Calculated properties

formula; symmetry; system; measured; functional; remark; result
Bi1 Ge1 Sc1 Se4; -; 2D form; -; DFT-PBEsol; -; orientationally averaged effective hole mass (harmonic average) 0.360 mₑ
InScO3; P63/mmc; +0.5% biaxial strain in the (0001) plane; -; DFT-PBEsol; -; "cell parameter a 3.442 Å; cell parameter along the c axis 12.46 Å; theoretical density 5.396 g/cm³; mean nearest-neighbour distance 2.082 Å; minimum distance from In to its nearest neighbors 2.230 Å; maximum first-shell In–neighbour separation r_max 2.230 Å"
rutile germanium dioxide; No. 136; -; volume = 9.23 Å³/atom (diffraction); revPBE+D3; -; atomic volume 10 Å3/atom
trigonal Co1 Ru2; No. 164; keeping the Ru2Pt lattice; -; DFT-PBEsol; -; theoretical energy gap 0.0 eV
trigonal Hf2 Mo1 N4 Nb1; No. 156; -1.6% equibiaxial strain in (0001); -; DFT-PBE; -; ε_⊥ (normal to the (0001) plane) 0.927 %
orthorhombic Ti1 W1; No. 65; applied [010]–[100] shear of +2.4%; -; EAM (force field); without LO-TO splitting; highest phonon wavenumber at q = 0 (without LO–TO splitting) 285 cm⁻¹
monoclinic yttrium niobate; No. 13; -; YNbO4 (monoclinic fergusonite, C2/c): band gap = 4.56 eV (powder, 300 K, diffuse reflectance); HSE06@PBE; -; theoretical smallest valence-to-conduction band gap at the same k-point 5.774 eV
monoclinic Ge7 Se8 Sn1; No. 8; +2% axial strain in the [100] direction; -; HSE06@PBE; -; theoretical smallest valence-to-conduction band gap at the same k-point 1.368 eV
cubic In1 O6 Sr2 Ta1; No. 225; -; -; DFT (LDA); doubtful: it includes the strain energy of another functional's geometry; enthalpy of formation -3.0 eV per atom
trigonal As1 Ga2 P1; No. 156; under 1.5 GPa pressure; GaP0.5As0.5 (alloy, F-43m): smallest direct gap = 2.04 eV (polycrystal, 1e+17 carriers per cm³, 300 K, electroreflectance); DFT (r2SCAN); -; theoretical smallest valence-to-conduction band gap at the same k-point 1.353 eV
trigonal Ge1 Si1 Sn2; No. 156; -0.75% equibiaxial strain in (0001); -; LAK; -; "elastic strain energy 1.440 meV/atom; average in-plane normal stress (+ tensile, − compressive) -1.077 GPa"
monoclinic Pt2 S1 Se1 Te2; No. 6; -; -; optB88-vdW; -; atomic volume 23 Å3/atom
tetragonal O6 Pb2 Ru1 Ti1; No. 87; -; -; DFT-PBEsol; -; enthalpy of formation -1.7 eV per atom
Ti; Fm-3m; -; Ti (P63/mmc): volume = 17.66 Å³/atom (diffraction); DFT (r2SCAN); -; atomic volume 17 Å3/atom
alpha-lithium antimonide; -; -; -; optB88-vdW; -; lowest optical phonon frequency at Γ (imaginary shown as negative) 54.55 cm⁻¹
rhombohedral Al1 Ga2 In1 O6; No. 146; +1.2% equibiaxial strain in (0001); -; DFT-PBEsol; without LO-TO splitting; highest phonon wavenumber at q = 0 (without LO–TO splitting) 647 cm⁻¹
monoclinic Al2 As1 P1; No. 8; keeping the Ga2PAs lattice; -; DFT-PBE; doubtful; electron effective mass 0.33 mₑ
tetragonal Ge3 Pb2 Sn1; No. 119; -; -; DFT (r2SCAN); -; atomic volume 31 Å3/atom
tetragonal Se1 Sn3 Te2; No. 139; -; -; PET-OMAD-S (machine-learned potential); -; atomic volume 29 Å3/atom
CrB-type YGe; -; -; -; PBE+SOC; -; "electronic density of states near the Fermi level (within about 0.2 eV) 0.478 states/eV per atom; average electron speed at the Fermi level 4.726 10⁵ m/s"
KSbS2; R-3m; -; -; DFT-PBE; -; enthalpy of formation -0.7 eV per atom
Ba2RuTaO6; P4/mmm; -; -; DFT-PBE; -; magnetic moment per atom 0.1 Bohr magnetons per atom
orthorhombic Al1 H1 O2; No. 58; -; Al1 H1 O2 (Pnma): volume = 7.38 Å³/atom (diffraction); PBEsol+D3(BJ); -; atomic volume 7 Å3/atom
rhombohedral In1 Pb1; No. 166; -; -; DFT-PBE; -; "cell parameter a 3.502 Å; cell parameter along the c axis 16.94 Å; theoretical density 8.918 g/cm³; mean nearest-neighbour distance 3.473 Å"
PbCl2-type calcium fluoride; -; -; CaF2 (fluorite, Fm-3m): formation enthalpy = -1219.6 kJ/mol (298 K); PBE+D3(BJ); -; enthalpy of formation -4.3 eV per atom
rhombohedral Bi1 Ta1 Te4; No. 166; -; -; DFT (r2SCAN); doubtful: it includes the strain energy of another functional's geometry; enthalpy of formation -0.1 eV per atom
rock-salt cadmium oxide; -; -; a = 4.689 Å (cubic, 300 K), density = 8.15 g/cm³ (293 K, crystalline); DFT (r2SCAN); -; "cell parameter a 4.724 Å; theoretical density 8.088 g/cm³; mean nearest-neighbour distance 2.362 Å; minimum distance from Cd to its nearest neighbors 2.362 Å; maximum first-shell Cd–neighbour separation r_max 2.362 Å"
orthorhombic Ba2 O6 Sc1 Ta1; No. 25; -1% equibiaxial strain in (010); -; DFT-PBEsol; doubtful; orientationally averaged effective hole mass (harmonic average) 1.617 mₑ
MgHg3S2Te2; P3m1; -; -; PBE+D3(BJ); doubtful; "elastic modulus C44 9.72 GPa; ν_VRH 0.409; polycrystalline longitudinal sound velocity 3.061 km/s; v_t (polycrystal) 1.200 km/s; Θ_D (elastic) 130.8 K"
CuSiO3; Pmn21; -; CuSiO3 (dehydrated dioptase, R-3): band gap = 3.52 eV (powder, 300 K, UV-VIS reflectance); DFT (r2SCAN); doubtful: it relaxed to a cell whose proportions differ from the given one's by over 8%; theoretical energy gap 0.0 eV
trigonal Al2 Ga1 In3 P6; No. 156; -; -; GFN1-xTB (tight binding); -; bulk modulus B_0 69 GPa
tetragonal Cu1 In1 Si1; No. 107; -; -; r²SCAN+rVV10; -; "electronic density of states near the Fermi level (within about 0.2 eV) 0.392 states/eV per atom; average electron speed at the Fermi level 10.70 10⁵ m/s"